Calculated properties

MoRuCoAl (space group Pmmm)
functional: HSEsol
calculated energy gap: 0.0 eV

CaGe<sub>2</sub> (space group P4<sub>2</sub>/mnm)
functional: mTASK
calculated energy gap: 0.0 eV

Cu<sub>2</sub>NiAl<sub>3</sub> (space group P4/mmm)
functional: HSE06 hybrid DFT
calculated energy gap: 0.0 eV

BeCo<sub>2</sub>Si (space group P4/mmm)
functional: HSE12s
calculated energy gap: 0.0 eV

Ag<sub>2</sub>Sb<sub>2</sub>MnS<sub>6</sub> (space group C2/m)
functional: r2SCAN+rVV10
calculated energy gap: 0.0 eV

KInC2O6 (space group R-3)
functional: HSE06 hybrid DFT
calculated energy gap: 5.4 eV

ordered Cd<sub>0.25</sub>Hg<sub>0.75</sub>Te (space group Pmn2<sub>1</sub>)
functional: M06-SX
calculated energy gap: 0.5 eV

ordered Sn<sub>0.2</sub>Si<sub>0.8</sub> (space group Imm2)
functional: HSE06 hybrid DFT
calculated energy gap: 0.6 eV

AgBiTe<sub>2</sub> (space group R-3m), R-3m symmetry prior to optimization
functional: r2SCAN meta-GGA
remark: doubtful: the gap is so narrow that the bands may be crossed or inverted
calculated energy gap: 0.1 eV
experiment: AgBiTe2 (rocksalt (B1), Fm-3m): band gap = 0.3 eV

In<sub>2</sub>GeS (space group Pmn2<sub>1</sub>), under 6 GPa
functional: r2SCAN-L
calculated energy gap: 0.0 eV

Pb<sub>2</sub>ZrSnO<sub>6</sub> (space group Pm), (001) in-plane biaxial strain of +1.5%, no out-of-plane cell relaxation
functional: HSE06@PBE
calculated energy gap: 3.5 eV

Zn<sub>6</sub>S<sub>3</sub>Se<sub>2</sub>Te (space group R3m)
functional: HSE06 hybrid DFT
calculated energy gap: 1.3 eV

orthorhombic HgO
functional: PBEsol+D3(BJ)
calculated energy gap: 1.3 eV
experiment: band gap = 2.2 eV (at an unstated temperature)

SrCaRu<sub>2</sub>O<sub>6</sub> (space group P4/mmm)
functional: HSE06 hybrid DFT
calculated energy gap: 0.0 eV

PbZnTe2 (space group R3m)
functional: evGW0@r2SCAN
calculated energy gap: 1.2 eV

Ti<sub>2</sub>CoPd<sub>2</sub>Si<sub>4</sub> (space group P-3m1), -0.8% uniaxial strain parallel to [11-20]
functional: HISS
calculated energy gap: 0.0 eV

KLaSn<sub>2</sub>O<sub>6</sub> (space group P4/mmm)
functional: HSE06 hybrid DFT
calculated energy gap: 3.1 eV

ordered Na<sub>0.25</sub>Li<sub>0.75</sub>O (space group P1), P1-type ordering
functional: HSE06 hybrid DFT
remark: doubtful: the cells may differ in a second way, such as a distortion that only some of them made, so their differences needn't come from the stated change
calculated energy gap: 4.6 eV

ordered Ta<sub>0.5</sub>Nb<sub>0.5</sub>S<sub>2</sub> (space group P-3m1), ε<sub>biax</sub> = +1% in the (0001) plane
functional: rVV10
calculated energy gap: 0.0 eV

stannite Cu2HgGeS4 (space group I-42m)
functional: HISS
calculated energy gap: 1.7 eV
experiment: Cu2HgGeS4 (high-temperature orthorhombic, Pmn21): band gap = 1.6 eV

Cu<sub>2</sub>GaAlS<sub>4</sub> (space group Ama2)
functional: HSE06 hybrid DFT
calculated energy gap: 1.4 eV

K<sub>2</sub>AlGaS<sub>4</sub> (space group C2)
functional: DD-r2SCANH
calculated energy gap: 5.5 eV

Mg3N2 (space group P-3m1), -1.5% biaxial strain in the (11-20) plane
functional: HSE06 hybrid DFT
calculated energy gap: 3.0 eV
experiment: unstrained Mg3N2 (Ia-3): band gap = 2.8 eV

ZnLi<sub>2</sub>SiTe<sub>4</sub> (space group I-42m)
functional: HSE06 hybrid DFT
calculated energy gap: 1.8 eV

AuRhGeS<sub>4</sub> (space group Imma), ε<sub>biax</sub> = -2.25% in the (100) plane
functional: DFT-LDA
calculated energy gap: 0.3 eV

NaSnF<sub>2</sub>Br (space group P2<sub>1</sub>/m)
functional: r2SCANh
calculated energy gap: 4.3 eV

Bi4SSeTe4 (space group C2/m), ordered C2/m structure with 100% unlike-atom pairs
functional: HSE06+D3
calculated energy gap: 1.0 eV

Sc<sub>2</sub>CoPb (space group P4/mmm)
functional: MGGAC
calculated energy gap: 0.0 eV

CuPtNiGa (space group P4/nmm)
functional: HISS
calculated energy gap: 0.0 eV

GaSnO<sub>3</sub> (space group P-31m), cell parameters taken from AlSnO<sub>3</sub>
functional: DFT (PBEsol)
calculated energy gap: 1.9 eV

CaRuCuSi<sub>2</sub> (space group I-4m2), ε<sub>biax</sub> = -1% in the (001) plane
functional: HSE06 hybrid DFT
calculated energy gap: 0.0 eV

V<sub>4</sub>Nb<sub>3</sub> (space group R-3m)
functional: DFT (PBEsol)
calculated energy gap: 0.0 eV